DFT results

## BaNiO2 [Cmcm]
PET-OMat-S (machine-learned potential) results
remark: without LO-TO splitting
highest zone-center phonon frequency: 540 cm-1

## BaSb2O6 [P4/mmm], +2% biaxial strain in the (001) plane, other dimensions held
HSE06 results
remark: without LO-TO splitting
highest zone-center phonon frequency: 900 cm-1

## ScVO4 (scandium orthovanadate) [P2/c]
PET-MAD-S 1.6+D3(BJ) (machine-learned potential) results
remark: without LO-TO splitting
highest zone-center phonon frequency: 844 cm-1
experiment: ScVO4 (I41/a): highest zone-centre phonon = 826.1 cm⁻¹ (powder, Raman)

## SiSbH [P3m1]
SevenNet-0+D3(BJ) (machine-learned potential) results
remark: without LO-TO splitting
highest zone-center phonon frequency: 2127 cm-1

## Be2Zn3CdSe4Te2 [P1]
PBEsol results
remark: without LO-TO splitting
highest zone-center phonon frequency: 492 cm-1

## LaCu2Si3 [P6/mmm]
PBEsol results
remark: without LO-TO splitting
highest zone-center phonon frequency: 366 cm-1

## IrPtSn4 [P4/mmm], +0.8% biaxial strain in the (001) plane
PET-OMat-S (machine-learned potential) results
remark: without LO-TO splitting
highest zone-center phonon frequency: 164 cm-1

## BAlAs2 [Pmm2], -1.5% biaxial strain in the (001) plane
r2SCAN results
remark: without LO-TO splitting
highest zone-center phonon frequency: 633 cm-1

## MgS (magnesium sulphide) [R3m]
PBEsol results
remark: without LO-TO splitting
highest zone-center phonon frequency: 369 cm-1
experiment: MgS (Fm-3m): highest zone-centre phonon = 240 cm⁻¹ (infrared spectroscopy)

## L12 CrPd3 [Pm-3m], +4.5% shear strain between [110] and [001]
SevenNet-0 (machine-learned potential) results
remark: not the ground state; without LO-TO splitting
highest zone-center phonon frequency: 192 cm-1

## Zn2GaBiO6 [R3]
SevenNet-0 (machine-learned potential) results
remark: without LO-TO splitting
highest zone-center phonon frequency: 535 cm-1

## Ge4S2Se5Te [P3m1]
rVV10 results
remark: without LO-TO splitting
highest zone-center phonon frequency: 322 cm-1

## WO3 [P4/nmm], +4.5% shear strain between [001] and [110]
r2SCAN results
remark: without LO-TO splitting
highest zone-center phonon frequency: 1055 cm-1

## InAlS3 [R3c]
PET-OMat-S (machine-learned potential) results
remark: without LO-TO splitting
highest zone-center phonon frequency: 348 cm-1

## VRuPtAu [Pmmm]
r2SCAN results
remark: doubtful; without LO-TO splitting
highest zone-center phonon frequency: 210 cm-1

## NbMo2SiC4 [P3m1]
PBEsol results
remark: without LO-TO splitting
highest zone-center phonon frequency: 729 cm-1

## Ag2Au [I4/mmm], +1% biaxial strain in the (001) plane
MACE-MPA-0 (machine-learned potential) results
remark: without LO-TO splitting
highest zone-center phonon frequency: 134 cm-1

## HgCl2 (mercury dichloride) [P3m1]
LDA results
remark: without LO-TO splitting
highest zone-center phonon frequency: 223 cm-1

## MoRh2Zn [P4/mmm]
HISS results
remark: without LO-TO splitting
highest zone-center phonon frequency: 257 cm-1

## Na4KH5 [R-3m]
PBEsol results
remark: without LO-TO splitting
highest zone-center phonon frequency: 884 cm-1

## TiSn2Se6 [C2/m], on the lattice of HfSn2Se6
r²SCAN+D3(BJ) results
remark: without LO-TO splitting
highest zone-center phonon frequency: 261 cm-1

## Ga6As5Sb [P3m1]
PET-MAD-S 1.6 (machine-learned potential) results
remark: without LO-TO splitting
highest zone-center phonon frequency: 273 cm-1

## Sn4S2SeTe [Cm]
PET-OMAD-S (machine-learned potential) results
remark: without LO-TO splitting
highest zone-center phonon frequency: 185 cm-1

## CdRhNiIn [F-43m]
HSE06 results
remark: without LO-TO splitting
highest zone-center phonon frequency: 187 cm-1